Computed values

According to DFT-r2SCAN, hafnium vanadium oxide (HfV₃O₈) (#71) has a crystal density of 6.087 g/cm³, a ⟨dNN⟩ of 1.920 Å, an a-axis length of 6.008 Å, a lattice parameter b of 6.424 Å, a unit cell dimension c of 6.494 Å and an average distance from V to its 6 nearest neighbors of 1.937 Å.
At the PET-OMat-S (machine-learned potential) level, potassium phosphide (K₃P) (#194) (biaxially strained by +1.2% in the (0001) plane) shows a cell volume per atom of 37.0 Å^3/atom.
According to DFT-r2SCAN, vanadium iridium carbide (V₂IrC) (#160) (ε_[112̄0] = +0.5%, uniaxial) (remark: without LO-TO splitting) has a highest Γ-point phonon frequency of 735 cm^-1.
At the AM05 level, yttrium gallium aluminum nitride (Y₂GaAlN₄) (#82) (cell parameters taken from In₂GaAlN₄) (remark: doubtful) shows a reciprocal of the direction-averaged inverse hole effective mass of 1.674 m_0.
At the DFT-PBEsol level, intermetallic LaIrCu (#74) (remark: without LO-TO splitting) shows a highest Γ-point phonon frequency of 239 cm^-1.
At the r2SCAN+D3(BJ)-ATM level, indium gallium sulfide (In₅GaS₈) (#82) (ε_[110] = -2%, uniaxial) shows a cell volume per atom of 22.3 Å^3/atom.
According to rMS-RPBEl, L10 VIr (P4/mmm) has a cell volume per atom of 13.6 Å^3/atom. Experiment gives it a volume of 14.00 Å³/atom (diffraction).
According to DFT-PBEsol, InP (P-6m2) has a cell volume per atom of 21.0 Å^3/atom. Measurements on InP (F-43m) find a volume of 25.03 Å³/atom (diffraction).
According to r2SCAN+D3(BJ)-ATM, Ca2Pd2Mg (Immm) has a heat of formation of -0.66 eV atom⁻¹.
According to DFT (LDA), magnesium tantalum iodide (MgTaI₄) (#166) has an electronic DOS in a window of about ±0.2 eV centered on the Fermi energy of 0.394 states/eV per atom.
According to rVV10, LiSO₃F (#12) (biaxially strained by +0.75% in the (001) plane) has a cell volume per atom of 12.8 Å^3/atom. Experimentally, unstrained LiSO3F (C2/m) has a volume of 13.50 Å³/atom (diffraction).
According to DFT-PBEsol, rock-salt VC has a cell volume per atom of 8.7 Å^3/atom. In the lab, it shows a volume of 9.14 Å³/atom (diffraction).